DFT results

When ScInAlN₃ in P3m1, no. 156 is calculated with GW (G0W0 from PBE), the calculated band gap is 2.79 eV.
When wurtzite MgTe in P6₃mc, no. 186 (biaxially strained by -3.6% in the (0001) plane) is calculated with GW (G0W0 from PBEsol), the calculated band gap is 3.59 eV. Experimentally, unstrained MgTe (β, wurtzite, P63mc) has a band gap of 3.49 eV (direct).
When Ti2MoPt in Fm-3m is calculated with SCAN, the calculated band gap is 0.00 eV.
We ran PBE+D3(BJ) on Ge (under an applied pressure of 8 GPa) and found that its calculated band gap is 0.43 eV.
When CaB₂I₈ in P-3m1, no. 164 is calculated with HSE06@PBE, the calculated band gap is 2.27 eV.
We ran PBE0@PBE on Al₂B₃N₅ in C2, no. 5 (biaxially strained by +3% in the (001) plane) and found that its calculated band gap is 5.24 eV.
When NbTiSe₃Te in P3m1, no. 156 (biaxially strained by +0.75% in the (0001) plane) is calculated with r²SCAN, the calculated band gap is 0.00 eV.
We ran PBEsol on Al₄AsSb₃ in R3m, no. 160 (biaxially strained by +3% in the (0001) plane) and found that its calculated band gap is 0.24 eV.
When SiGeO4 in Pnc2 is calculated with HSE06, the calculated band gap is 5.42 eV.
When GaAlNP in R3m (at 2.5 GPa) is calculated with PBEsol+D3(BJ), the calculated band gap is 0.00 eV.
We ran r²SCAN on a freestanding sheet of InGaTe₂ and found that its calculated band gap is 1.55 eV.
We ran HSE03 on a freestanding sheet of SnYSbTe₄ and found that its calculated band gap is 0.81 eV.
We ran WC on TaNiGeSi in Pmn21 and found that its calculated band gap is 0.00 eV.
We ran HSE06@PBE on GaAlSb2 in P-4m2 (at 1 GPa) and found that its calculated band gap is 0.93 eV.
We ran r²SCAN on PtIrSi in F-43m, no. 216 and found that its calculated band gap is 0.00 eV.
We ran LDA on WMo₃S₈ in Imm2, no. 44 and found that its calculated band gap is 0.73 eV.
We ran HSE06 on LaScO3 in P3m1 and found that its calculated band gap is 5.10 eV. In the lab, LaScO3 (Pnma) shows a band gap of 6.0 eV (onset of optical conductivity).
We ran r²SCAN on TaNb₇C₄N₄ in C2, no. 5 (biaxially strained by +0.8% in the (001) plane) and found that its calculated band gap is 0.00 eV.
We ran LDA on PdNi3Ge2Si2 in Pm (+0.8% biaxial strain in the (100) plane) and found that its calculated band gap is 0.00 eV.
When SnS in P6₃/mmc, no. 194 is calculated with HSE06, the calculated band gap is 0.00 eV. As measured, SnS (orthorhombic, distorted NaCl) has a band gap of 1.09 eV (300 K, direct).
When PbCdTe2 in P4/mmm (at 1.5 GPa) is calculated with SCAN, the calculated band gap is 0.00 eV.
We ran GW (G0W0 from PBE) on beta-CsCl (biaxially strained by -1% in the (001) plane) and found that its calculated band gap is 7.58 eV. When unstrained CsCl (CsCl type, Pm-3m) is measured, the band gap is 8.3 eV (mostly low-temperature values).
We ran AM05 on NaO in P4/mmm, no. 123 and found that its calculated band gap is 0.00 eV.
When InAlGa₂O₆ in Cm, no. 8 (+1.2% [100] uniaxial strain) is calculated with r²SCAN0, the calculated band gap is 4.88 eV.
When orthorhombic tridymite (SiO₂) in C222₁, no. 20 is calculated with PBE0@PBE, the calculated band gap is 8.26 eV. Experimentally, SiO2 (phase not stated) has a band gap of 9.0 eV (indirect).
When Pb₂SnTiO₆ in P4/mmm, no. 123 is calculated with revPBE, the calculated band gap is 1.77 eV.
When Zn₂Ga₃AlO₈ in R-3m, no. 166 (biaxially strained by -0.75% in the (0001) plane) is calculated with PBE0@PBE, the calculated band gap is 5.45 eV.
We ran GW (G0W0 from PBE) on cubic perovskite PbSnO₃ and found that its calculated band gap is 2.64 eV. Experimentally, PbSnO3 (Fd-3m) has a band gap of 2.8 eV (powder, UV-vis diffuse reflectance).
When SnHg₂SeTe₂ in P-3m1, no. 164 is calculated with HSE06, the calculated band gap is 0.00 eV.
We ran PBEsol on rutile SnO₂ ([100]–[001] shear strain: +2.25%) and found that its calculated band gap is 0.87 eV. In experiments on unstrained SnO2 (rutile, P42/mnm), the band gap is 3.6 eV (single crystal).
We ran rev-vdW-DF2 on Ga₂NCl in Pmn2₁, no. 31 and found that its calculated band gap is 1.68 eV.
We ran PBE on Pb₆OSe₅ in C2/m, no. 12 and found that its calculated band gap is 0.39 eV.